Crystal & Symmetry & Case & measured & Functional & Remark & Result \\
\hline
ZnBeSe₂ & I4̄2d & - & - & DFT (r2SCAN) & - & calculated smallest valence-to-conduction band gap at the same k-point 3.157 eV \\
ZrMo2Se8 & P-3m1 & - & - & rVV10 & - & calculated E_gap 0.22 eV \\
EuOH & R3̄m & -4.5% biaxial strain in the (0001) plane & - & DFT (r2SCAN) & - & wavenumber of the lowest-lying optical phonon at the Brillouin zone centre (negative if imaginary) 101.2 1/cm \\
FrRbKH₃ & C2/m & - & - & DFT (r2SCAN) & - & K–neighbour distance averaged over the 6 closest atoms 2.933 Å; Rb–neighbour distance averaged over the 6 closest atoms 2.991 Å \\
In₃GaAs₄ & P4̄m2 & -0.75% biaxial strain in the (110) plane & - & DFT (r2SCAN) & - & ΔE vs. the undeformed cell 0.852 meV/atom; average in-plane normal stress (+ tensile, − compressive) -0.680 GPa \\
PtAl4Ga & P4/mmm & - & - & r2SCAN+rVV10 & - & volume 17.5 Å³ per atom \\
Ag₄SiGeO₆ & Cm & - & - & DFT (r2SCAN) & - & volume 13.7 Å³ per atom \\
Y₂Ir₂Ga & Immm & - & - & hybrid DFT (HSE06) & without LO-TO splitting & highest Γ-point phonon frequency 231 1/cm \\
VHfTaC₃ & P3̄m1 & - & - & DFT-PBEsol & without LO-TO splitting & highest Γ-point phonon frequency 715 1/cm \\
CsKNaSb & P3̄m1 & - & - & vdW-DF3-opt2 & without LO-TO splitting & highest Γ-point phonon frequency 146 1/cm \\
AgCaYF₆ & P3 & - & - & HISS & - & volume 12.7 Å³ per atom \\
RuSbAs & Pmn2₁ & - & - & DFT (r2SCAN) & without LO-TO splitting & highest Γ-point phonon frequency 273 1/cm \\
IrRhSn4 & P4/mmm & - & - & DFT-PBEsol & - & resistivity ρ at 300 K 16.5 μΩ·cm \\
GaS & R3̄m & -1% uniaxial strain along [11-20] & - & DFT (LDA) & - & ΔE vs. the undeformed cell 0.703 meV/atom; uniaxial stress σ (positive in tension) -1.108 GPa \\
rock-salt SrO & Fm3̄m & +1.6% biaxial strain in the (001) plane, other dimensions held & unstrained SrO (Fm-3m): electronic permittivity 3.3 (from n squared), refractive index 1.87 (at 589.3 nm, 293 K) & DFT-PBEsol & - & wavenumber of the lowest-lying optical phonon at the Brillouin zone centre (negative if imaginary) 173.1 1/cm; mean high-frequency relative permittivity 3.873; directionally averaged long-wavelength refractive index 1.968; birefringence Δn (ne − no) 0.003 \\
SrAlGaGe₂O₈ & P3 & - & - & SevenNet-l3i5 (machine-learned potential) & - & Debye temperature from elastic constants 382.2 K \\
CuGaSn₂O₆ & R3 & - & - & DFT (r2SCAN) & - & density 6.859 g/cc; ⟨dNN⟩ 2.007 Å; a 5.311 Å; cell length c 13.88 Å; ⟨d⟩ from the Ga site to its 6 NNs 2.029 Å \\
SnSTe & F-43m & - & - & DFT (r2SCAN) & - & volume 29.3 Å³ per atom \\
IrGa₂ & Immm & - & IrGa2 (Cmcm): volume 15.32 Å³/atom (diffraction) & hybrid DFT (HSE06) & - & volume 14.3 Å³ per atom \\
GaPO₄ & I4̄ & +1% uniaxial strain along [110] & - & DFT-PBEsol & - & ΔE vs. the undeformed cell 0.087 meV/atom; uniaxial stress σ (positive in tension) 0.342 GPa \\
Hf2AlSi2 & Immm & +1.6% biaxial strain in the (010) plane & - & DFT-PBEsol & without LO-TO splitting & highest Γ-point phonon frequency 452 1/cm \\
CsCa₂TaO₅ & Immm & on the lattice of RbCa2TaO5 & - & hybrid DFT (HSE06) & - & calculated smallest valence-to-conduction band gap at the same k-point 4.938 eV \\
VW & Fd-3m & - & - & DFT (LDA) & without LO-TO splitting & highest Γ-point phonon frequency 297 1/cm \\
BaPtAl₃ & I4mm & on the lattice of BaPtSi3 & - & optPBE-vdW & - & density of states within about 0.2 eV of the Fermi energy 0.580 states/eV per atom \\